{"compound": "(11-20) alpha-germanium(II) telluride surface", "space_group": "R3m, #160", "system": "12.5 Å film", "observed": "bulk GeTe (distorted rock salt, R3m): band gap 0.6 eV", "method": "HSE06@PBE", "theoretical band gap [eV]": 0.91}
{"compound": "carbon", "system": "substitutional P in a sheet, 1 in 32", "method": "DFT-PBEsol", "net spin magnetisation per cell [μ_B]": 1, "maximum local spin moment [μ_B]": 0.075}
{"compound": "Ge3As4", "space_group": "P31c, #159", "system": "C dopant on an As site (site 2 of 4), 1 in 16", "method": "DFT (r2SCAN)", "substitution energy E_sub [eV]": 2.47}
{"compound": "2H-WS2", "space_group": "P63/mmc", "system": "sheet, 1 layer", "method": "r²SCAN+rVV10", "remark": "doubtful: it includes the strain energy of another functional's geometry", "formation energy per atom [eV per atom]": -0.90}
{"compound": "bismuth oxyselenide", "space_group": "I4/mmm, #139", "observed": "a = 3.88, c = 12.16 Å (tetragonal layered)", "method": "DFT-PBEsol", "unit-cell parameter a [Å]": 3.877, "c [Å]": 12.15, "ρ [g/cm3]": 9.617, "average nearest-neighbour interatomic distance [Å]": 2.506, "minimum atomic pair distance r_min [Å]": 2.317}
{"compound": "tetragonal yttrium oxide chloride", "system": "neutral H in an interstitial position, 24-atom cell", "method": "DFT (LDA)", "remark": "doubtful", "net spin magnetisation per cell [μ_B]": 0.031, "maximum local spin moment [μ_B]": 0.003}
{"compound": "(110) NbVO4 surface", "space_group": "I4_1md, #109", "system": "7.0 Å film", "method": "DFT (r2SCAN)", "net magnetization [Bohr magnetons per atom]": 0.22}
{"compound": "CaCdAsBr", "space_group": "P-6m2", "system": "(11-20) surface, 4.8 Å film", "method": "PET-OMAD-S (machine-learned potential)", "E_surf [J m-2]": 0.13}
{"compound": "CrMnP2S6", "space_group": "C2", "method": "rev-vdW-DF2", "unit-cell parameter a [Å]": 5.897, "cell parameter along the b axis [Å]": 10.22, "c [Å]": 6.560, "ρ [g/cm3]": 3.178, "average nearest-neighbour interatomic distance [Å]": 2.151, "conventional-cell β [°]": 107.2}
{"compound": "Ti2SiGeO8", "space_group": "Immm, #71", "system": "neutral Ti vacancy, 36-atom cell, from the pure elements", "method": "DFT-PBEsol", "formation energy E_f [eV]": 14.10}
{"compound": "Ga3Al2NP4", "space_group": "Cm, #8", "method": "hybrid DFT (HSE06)", "theoretical widest gap in the density of states around EF [eV]": 0.463, "theoretical energy of the lowest unoccupied state relative to the highest occupied state [eV]": 0.463}
{"compound": "(110) chalcopyrite AGS surface", "system": "6.0 Å film", "method": "DFT-PBEsol", "EA [eV]": 4.20}
{"compound": "(11-20) Zr2CSn MAX phase surface", "system": "6.8 Å film", "method": "DFT (r2SCAN)", "DOS near EF (about ±0.2 eV) [states/eV per atom]": 0.618}
{"compound": "Al2GaB3N3P3", "space_group": "P31m, #157", "method": "PBE0@PBE", "theoretical minimum vertical band gap [eV]": 2.466}
{"compound": "TlI", "space_group": "Cmcm", "system": "sheet, 2 layers", "observed": "TlI (Cmcm): electron affinity 3 eV (p-type)", "method": "HSE06@PBE", "EA [eV]": 2.64}
{"compound": "Te4S5", "space_group": "P1, #1", "method": "DFT-PBEsol", "unit-cell parameter a [Å]": 6.492, "cell parameter along the b axis [Å]": 6.722, "c [Å]": 6.753}
{"compound": "tetragonal Pt3Al", "space_group": "P4/mbm, #127", "system": "neutral Pt vacancy (site 2 of 3), 32-atom cell", "method": "DFT-PBEsol", "DOS near EF (about ±0.4 eV) [states/eV per atom]": 0.561}
{"compound": "(001) ScBN2 surface", "space_group": "C2/m, #12", "system": "4.9 Å film", "method": "DFT-PBE", "DOS near EF (about ±0.2 eV) [states/eV per atom]": 0.151}
{"compound": "bcc Fe", "space_group": "Im-3m", "system": "(111) surface, 4.0 Å film", "observed": "work function 4.3 eV (single crystal, (111) face)", "method": "AM05", "work function [eV]": 3.54}
{"compound": "(11-20) Al2AsSb surface", "space_group": "R3m, #160", "system": "4.2 Å film", "method": "DFT (LDA)", "EA [eV]": 3.73}
{"compound": "aluminium", "system": "thin (311)-oriented layer, about 11 Å thick, with Ti for the outermost Al", "method": "DFT-PBE", "net magnetization [Bohr magnetons per atom]": 0.20}
{"compound": "indium(II) sulfide", "system": "isolated sheet", "method": "DFT-PBE", "unit-cell parameter a [Å]": 3.908, "cell parameter along the b axis [Å]": 6.768, "average nearest-neighbour interatomic distance [Å]": 2.546, "thickness between the outermost atoms [Å]": 5.179, "average distance between In and its 4 nearest neighbours [Å]": 2.614}
{"compound": "In2Ga2Se3Te", "space_group": "P1, #1", "system": "neutral antisite Se on the Te sublattice, under +1% of biaxial strain in the (100) plane (on the ordered crystal's own axes), 32-atom cell, from the pure elements", "method": "r²SCAN+rVV10", "formation energy E_f [eV]": -0.44}
{"compound": "MoReS4", "space_group": "Pmma, #51", "system": "isolated sheet, 1 layer", "method": "DFT-PBE", "remark": "doubtful: it includes the strain energy of another functional's geometry", "formation energy per atom [eV per atom]": -0.59}
{"compound": "SnSi2O6", "space_group": "C2, #5", "method": "DFT (r2SCAN)", "mean atomic volume [Å³ per atom]": 14.0}
{"compound": "(001) fcc titanium surface", "system": "6.2 Å film", "method": "DFT (r2SCAN)", "DOS near EF (about ±0.2 eV) [states/eV per atom]": 2.200}
{"compound": "PdNiGeSi", "space_group": "Pmc2_1, #26", "method": "DFT-PBE", "remark": "doubtful: it includes the strain energy of another functional's geometry", "formation energy per atom [eV per atom]": -0.41}
{"compound": "CdPbSTe", "space_group": "R3m", "system": "(11-20) surface, 8.4 Å film", "method": "DFT (LDA)", "EA [eV]": 4.04}
{"compound": "TiTaO4", "space_group": "P4/mmm, #123", "method": "DFT (r2SCAN)", "theoretical band gap [eV]": 0.00}
{"compound": "Pb4Se3Te", "space_group": "R-3m, #166", "system": "neutral Se vacancy (site 1 of 2), 32-atom cell", "method": "DFT-PBEsol", "remark": "doubtful", "net spin magnetisation per cell [μ_B]": 0.187, "maximum local spin moment [μ_B]": 0.013}
{"compound": "wurtzite BP", "space_group": "P63mc", "observed": "BP (zinc blende, F-43m): band gap 2.0 eV", "method": "HSEsol", "theoretical band gap [eV]": 1.47}
{"compound": "SiGe", "space_group": "P-6m2, #187", "system": "Fe dopant on a Si site, 1 in 18", "method": "RPBE", "net spin magnetisation per cell [μ_B]": 1.915, "maximum local spin moment [μ_B]": 2.041}